Simulation summary

When c-hafnium oxide is calculated with SCAN, the effective mass of electrons is 0.81 m_e.
We ran PW91 on the cadmium manganese zinc telluride CdMn$_2$ZnTe$_4$ [R3m, #160] (-0.8% uniaxial strain along [11-20]) and found that its harmonic mean of the directional hole effective masses is 0.205 m_e and its maximum spin magnetic moment on a single atom is 4.713 Bohr magnetons.
When the Ir-Cu-Al compound IrCuAl$_2$ [P6$_3$mc, #186] (-1.2% uniaxial strain along [1-100]) is calculated with SevenNet-0 (machine-learned potential), the energy difference ΔE with respect to the unstrained lattice is 0.604 meV/atom and the uniaxial tensile stress (negative in compression) is -1.145 GPa.
We ran GGA-PBEsol on SiZr$_2$TiO$_8$ [C2/m, #12] and found that its mean distance between the silicon site and the 6 closest atoms is 1.832 angstrom.
We ran GGA-PBEsol on a sheet of YTeI (on the lattice of BiTeI) and found that its effective mass of electrons is 0.64 m_e.
We ran r²SCAN on the cesium rubidium iron oxide Cs$_2$Rb$_4$Fe$_2$O$_5$ [C2/m, #12] and found that its maximum spin magnetic moment on a single atom is 3.470 Bohr magnetons.
We ran GW (G0W0@PBE) on the zirconium tin oxide ZrSnO$_4$ [Cmmm, #65] and found that its calculated E$_g$ is 3.68 eV.
We ran LDA (VWN) on body-centered cubic lithium and found that its density of states N(E) averaged over approximately E$_F$ ± 0.2 eV is 0.492 states/eV per atom and its Fermi-surface average of v$_F$ is 8.193 10⁵ m/s.
When sodium (Na) [Im-3m, #229] is calculated with DFT-LDA, the mean atomic volume is 33.3 A^3/atom. In the lab, it shows a volume of 37.98 Å³/atom (78 K, diffraction).
When xanthoconite silver thioarsenite (-3% uniaxial strain along [001]) is calculated with mBJ, the effective mass of electrons is 1.27 m_e.
When rutile germanium dioxide [P4$_2$/mnm, #136] (-3.6% uniaxial strain along [001], other dimensions held) is calculated with GGA-PBEsol (remark: without LO-TO splitting), the maximum zone-center phonon frequency (no LO-TO splitting) is 859 1/cm. Experimentally, unstrained GeO2 (rutile-type, P42/mnm) has a highest zone-centre phonon of 873 cm⁻¹ (300 K, micro-Raman spectroscopy).
When the strontium manganese cobalt oxide Sr$_2$MnCoO$_6$ [P4/mmm, #123] (-0.5% biaxial strain in the (110) plane) is calculated with PET-OMat-S (machine-learned potential), the energy difference ΔE with respect to the unstrained lattice is 0.430 meV/atom and the average of the two in-plane principal stresses (tension taken as positive) is -1.233 GPa.